Computed values

| Compound | Space group | System | Theory | Remark | Result | measured |
|---|---|---|---|---|---|---|
| half-Heusler HfNiSi | - | - | DFT (PBE) | - | a-axis length 5.783 angstrom; volumetric mass density 9.110 g/cm3; average nearest-neighbour interatomic distance 2.504 angstrom; smallest first-neighbour distance of hafnium 2.504 angstrom; longest Hf–neighbour distance in the first coordination sphere 2.504 angstrom | - |
| GaAlO3 | Cm, No. 8 | -0.75% (100) biaxial strain | PBE0@PBE | - | theoretical energy band gap 5.78 eV | GaAlO3 (alloy, R-3c): band gap = 6.45 eV (film, XPS energy-loss onset) |
| ordered Hf0.5Ti0.5S2 | P2_1/m, No. 11 | - | DFT (r2SCAN) | - | formation energy -1.55 eV per atom | - |
| ordered In0.5Ga0.5S0.5Se0.5 | P3m1, No. 156 | - | MACE-MPA-0+D3(BJ) (machine-learned potential) | - | cell volume per atom 25.9 Å³ per atom | - |
| epsilon-FeSi | P213 | +2% biaxial strain in the (111) plane, other dimensions held | DFT (PBEsol) | without LO-TO splitting | highest Γ-point phonon frequency 462 cm^-1 | unstrained FeSi (cubic B20, P213): highest zone-centre phonon = 454 cm⁻¹ (single crystal, 4 K, far-infrared reflectivity) |
| SiC7 | P-43m, No. 215 | - | DFT (PBE) | - | volumetric mass density 3.364 g/cm3; average nearest-neighbour interatomic distance 1.635 angstrom; a-axis length 3.811 angstrom; mean distance between the silicon site and the 4 closest atoms 1.764 angstrom | - |
| LiNbO3-type magnesium metasilicate | - | -2.4% (0001) biaxial strain | DFT (PBE) | - | cell volume per atom 8.3 Å³ per atom | unstrained MgSiO3 (Pbca): volume = 10.39 Å³/atom (diffraction) |
| Mg2PCl | R3m | +1.2% biaxial strain in the (0001) plane | DFT (PBE) | - | cell volume per atom 26.3 Å³ per atom | - |
| tetragonal Nb4N3 | - | - | DFT (PBEsol) | - | a-axis length 4.363 angstrom; c 8.585 angstrom; volumetric mass density 8.407 g/cm3; average nearest-neighbour interatomic distance 2.158 angstrom; smallest first-neighbour distance of niobium 2.146 angstrom; longest Nb–neighbour distance in the first coordination sphere 2.181 angstrom | a = 4.386, c = 8.683 Å (γ); NbN0.75 (alloy, tetragonal, I4/mmm): density = 8.32 g/cm³ (300 K, 42.9 at.% N) |
| SnPt3S6Se2 | P3m1, No. 156 | - | GFN1-xTB (tight binding) | - | cell volume per atom 17.0 Å³ per atom | - |
| Nd2V2O7 | Fd-3m, No. 227 | -3% (001) biaxial strain | DFT (PBEsol) | - | volumetric mass density 6.701 g/cm3; average nearest-neighbour interatomic distance 1.979 angstrom; smallest first-neighbour distance of neodymium 2.164 angstrom; longest Nd–neighbour distance in the first coordination sphere 2.164 angstrom; strain component in the direction normal to (001) 2.616 % | - |
| NaFeNb2O6 | P4/mmm | at 5 GPa | DFT (r2SCAN) | doubtful: the cells may be in different spin or electronic states, so their differences needn't come from the stated change | magnetization M 0.32 μ_B/atom | - |
| FeCoNi2B2 | Fmm2, No. 42 | under +0.75% shear between [100] and [010] | DFT (PBE) | - | magnetization M 0.53 μ_B/atom | - |
| RuCu2Al | R-3m | - | DFT (PBE) | - | formation energy -0.15 eV per atom | - |
| Ag3Ni3CrO8 | R-3m, No. 166 | - | DFT (r2SCAN) | - | largest on-site spin moment 2.670 μ_B | - |
| fluorite-type cobalt disilicide | Fm-3m, No. 225 | - | GFN1-xTB (tight binding) | - | cell volume per atom 13.7 Å³ per atom | volume = 12.87 Å³/atom (diffraction) |
| ordered Ba0.5Sr0.5MnO3 | P-6m2, No. 187 | alternating spin-up and spin-down (0001) planes | SCAN | doubtful: it includes the strain energy of another functional's geometry | E − EFM (FM-initialized reference) -148.2 meV per Mn atom | - |
| hexagonal-diamond Ge | P63/mmc | +1% uniaxial strain along [11-20], other dimensions held | GFN1-xTB (tight binding) | - | energy relative to the unstrained structure 0.834 meV atom⁻¹; σ_uniaxial (tensile > 0) 1.109 GPa | - |
| AgSrAsS3 | Cc, No. 9 | - | PW91 | doubtful | mh* (harmonic average over directions) 2.138 mₑ | - |
| CdSiSe2 | P-6m2, No. 187 | -1% axial strain in the [0001] direction | DFT (LDA) | - | theoretical energy band gap 0.00 eV | - |
| ordered Ba0.5Ca0.5WO4 | I-4, No. 82 | under 10 GPa | DFT (LDA) | - | me* 1.96 mₑ | - |
| Bi2TeSe | P3m1 | -1.5% uniaxial strain along [1-100] | GW (G0W0 from PBE) | doubtful: the step to a band edge, which was taken from another method's bands, may not hold here | theoretical energy band gap 0.36 eV | - |
| ordered Sc0.4Ga0.2Al0.4N | C2/m, No. 12 | - | DFT (PBE) | - | me* 0.47 mₑ | - |
| MgZn2O3 | Cmc2_1, No. 36 | 56% unlike-species pairs, Cmc21 ordering | DFT (PBEsol) | - | cell volume per atom 11.9 Å³ per atom | - |